First-principles data

crystal	symmetry	case	lab value	theory	remark	result
anatase-type zirconia	-	-	ZrO2 (phase not stated): band gap 5.8 eV	RPBE	-	calculated E_gap 4.03 eV
W6Mo(110) surface	#12	d_slab = 13.0 Å	-	PBE	-	N(E) within ~0.2 eV of EF 0.661 states/eV per atom
CoV2O4	#227	neutral interstitial lithium, 28-atom simulation cell	-	PBEsol	doubtful	N(E) within ~0.4 eV of EF 0.743 states/eV per atom; near-EF spin polarization -36.10 %; largest local magnetic moment (spin contribution) 1.958 μ_B
hafnium germanate	#65	-	-	PBEsol	-	orientationally averaged electronic relative permittivity εr,∞ 4.687
zincblende gallium antimonide	#216	neutral antimony-site vacancy, 32-atom cell, Sb-rich growth conditions	-	PET-OMat-S (machine-learned potential)	-	formation energy 2.68 eV
beta-Ga2O3	C2/m	(100) surface, 11.9 Å film	electron affinity 4 eV (single crystal, (100) face, photoemission spectroscopy)	HSE06@PBE	-	electron affinity 4.44 eV
ZrSnS4	#10	nanosheet, 1 monolayer	-	MACE-MPA-0 (machine-learned potential)	doubtful: it includes the strain energy of another functional's geometry	formation energy per atom -0.89 eV/atom
MoRu	#221	-	-	MACE-MPA-0 (machine-learned potential)	-	enthalpy of mixing ΔH_mix with respect to pure Im-3m molybdenum and Im-3m ruthenium 28.71 meV atom⁻¹